PBE+D3 predicts that La₅Si₃ in I4/mcm has an atomic volume of 27 A^3/atom. When it is measured, the volume is 28.05 Å³/atom (diffraction).

GGA-PBEsol predicts that BaMn₂Sb₂ in I4/mmm has an atomic volume of 25 A^3/atom.

HSE06 hybrid DFT gives Cs2SO4 in Pnma an atomic volume of 21 A^3/atom. Experimentally, Cs2SO4 (Pnma) has a volume of 20.13 Å³/atom (diffraction).

r2SCANh predicts that PtHg in P4/mmm has an atomic volume of 17 A^3/atom. As measured, PtHg (P4/mmm) has a volume of 16.88 Å³/atom (diffraction).

r2SCAN+rVV10 gives A15 Nb₃Al an atomic volume of 17 A^3/atom.

r2SCAN+D4 predicts that rutile NiF₂ in P4₂/mnm has an atomic volume of 11 A^3/atom. In the lab, NiF2 (P42/mnm) shows a volume of 11.11 Å³/atom (diffraction).

r2SCAN meta-GGA predicts that MoPt2-type VPt₂ has an atomic volume of 15 A^3/atom. Experimentally, it has a volume of 14.39 Å³/atom (diffraction).

HSE06+D3 predicts that barite-type KClO₄ has an atomic volume of 15 A^3/atom. Experimentally, it has a volume of 14.80 Å³/atom (120 K, diffraction).

r2SCAN+rVV10 predicts that B2 TiNi in Pm3̄m has an atomic volume of 13 A^3/atom. As measured, TiNi (P21/m) has a volume of 13.73 Å³/atom (diffraction).

DFT-LDA predicts that γ'-MoC has an atomic volume of 10 A^3/atom.

HSE06+D3 predicts that wurtzite-stannite Cu₂CdGeS₄ in Pmn2₁ has an atomic volume of 19 A^3/atom. In the lab, it shows a volume of 19.85 Å³/atom (diffraction).

BEEF-vdW gives orthorhombic perovskite SrPbO₃ an atomic volume of 16 A^3/atom. Experimentally, SrPbO3 (Pnma) has a volume of 14.54 Å³/atom (diffraction).